Calculated properties

r2SCAN+rVV10 gives monoclinic CuC6O4N6H4 (P2_1/c) a volume per atom of 9.9 A^3/atom.
r2SCAN meta-GGA gives monoclinic Ag2CO3 (silver carbonate) (P2_1/m) a volume per atom of 12.5 A^3/atom. In experiments on it, the volume is 12.57 Å³/atom (diffraction).
r2SCAN+D4 predicts that triclinic VS2Cl2 (P-1) has a volume per atom of 21.2 A^3/atom.
r2SCAN meta-GGA gives tetragonal Cu2Ag intermetallic (I4/mmm) a volume per atom of 13.4 A^3/atom.
r2SCAN+rVV10 gives monoclinic Ag2HgSnTe2Se2 (C2) a volume per atom of 30.4 A^3/atom.
r2SCAN meta-GGA gives orthorhombic Hf24PbSi15 (hafnium lead silicide) (Imm2) a volume per atom of 18.3 A^3/atom.
r2SCAN+rVV10 predicts that tetragonal As2O2Te (I4/mmm) has a volume per atom of 15.6 A^3/atom.
r2SCAN+rVV10 gives Sr3In2P4 (Pnnm) a volume per atom of 26.6 A^3/atom.
r2SCAN meta-GGA gives monoclinic Mg3Nb2O8 (magnesium niobium oxide) (C2/m) a volume per atom of 11.8 A^3/atom.
r2SCAN meta-GGA predicts that La2MgBi2 (I4/mmm) has a volume per atom of 32.9 A^3/atom.
HSE06+D3 gives AgCdGaTe3 (Cm) a volume per atom of 30.7 A^3/atom.
DFT (PBEsol) gives tetragonal Zr2As3Se (P4mm) a volume per atom of 18.9 A^3/atom.
r2SCAN meta-GGA gives Mg7In2 (P-31m) a volume per atom of 22.7 A^3/atom.
HSE06 hybrid DFT gives La15ScMo8O48 (Cm) a volume per atom of 16.0 A^3/atom.
r2SCANh predicts that monoclinic Sc2GeTe4 (C2/m) has a volume per atom of 29.9 A^3/atom.
r2SCAN meta-GGA gives hexagonal rubidium magnesium fluoride (P6_3/mmc) a volume per atom of 13.8 A^3/atom.